Ca2Fe(PO4)2·4H2O (P-1): theory against experiment

### Density
| source | value | notes |
|---|---|---|
| r2SCAN+U | 2.83 g/cm³ | calculated |
| expt. | 2.81 g/cm³ | anapaite |
| expt. | 2.8 g/cm³ | anapaite, 298 K |

### Volume
| source | value | notes |
|---|---|---|
| r2SCAN+U | 9.34 Å³/atom | calculated |
| expt. | 9.40 Å³/atom | diffraction |